r2SCAN+rVV10 gives PbPdF₆ in No. 148 a volume of 14.7 Å³ per atom.
optB86b-vdW predicts that Pd3S4Br2 in C2/m has a volume of 21.2 Å³ per atom.
In experiments on CdVO3 (Pnma), the volume is 13.39 Å³/atom (diffraction). DFT-r2SCAN gives CdVO₃ in No. 167 a volume of 10.6 Å³ per atom.
r2SCANh predicts that SrAlPbH in No. 166 has a volume of 24.6 Å³ per atom.
DFT-r2SCAN predicts that K₂Sn(NH₂)₆ in No. 148 has a volume of 11.0 Å³ per atom.
DFT-r2SCAN predicts that TmPdGe₂ in No. 71 has a volume of 18.9 Å³ per atom.
r2SCAN+rVV10 predicts that BaS2O3 in P-1 has a volume of 18.6 Å³ per atom.
DFT-r2SCAN gives Cs3Er2F9 in R3m a volume of 20.9 Å³ per atom.
HSEsol predicts that K2TiS3 in Cmcm has a volume of 25.8 Å³ per atom.
DFT-r2SCAN predicts that RbSrCl₃ in No. 62 has a volume of 33.5 Å³ per atom.
DFT-r2SCAN gives MgVO₂ in No. 166 a volume of 9.5 Å³ per atom.
As measured, PbMo6S8 (R-3) has a volume of 18.63 Å³/atom (diffraction). DFT-r2SCAN gives PbMo₆S₈ in No. 148 a volume of 19.3 Å³ per atom.